First-principles data

| compound | space group | case | functional | computed electronic band gap [eV] | observed |
|---|---|---|---|---|---|
| Zn₂SSe | No. 156 | biaxial ε_∥ = -1%, (0001) plane | HSE06 | 2.5 | - |
| Li₁₃Ge₅ | No. 164 | in the Li₁₃Sn₅ lattice | PBEsol | 0.0 | - |
| WSSe | No. 6 | biaxial ε_∥ = -2.4%, (001) plane | HSE06@PBE | 1.4 | WSSe (P3m1): optical gap = 1.89 eV (film, 1 layer, 4 K, reflectance contrast and photoluminescence) |
| NaLaZr₂O₆ | No. 123 | - | HSE06@PBE | 5.0 | - |
| WReS₄ | No. 160 | external pressure of 1.5 GPa | PBE | 0.0 | - |
| rock salt PbTe | - | - | GW (G₀W₀@PBE) | 0.9 | band gap = 0.29 eV (bulk) |
| NiAl | No. 62 | in the NiSi lattice | PBEsol | 0.0 | unstrained NiAl (CsCl structure, Pm-3m): band gap = 0 eV (metallic, no gap) |
| KInBr2 | P-3m1 | - | HSE03 | 3.3 | - |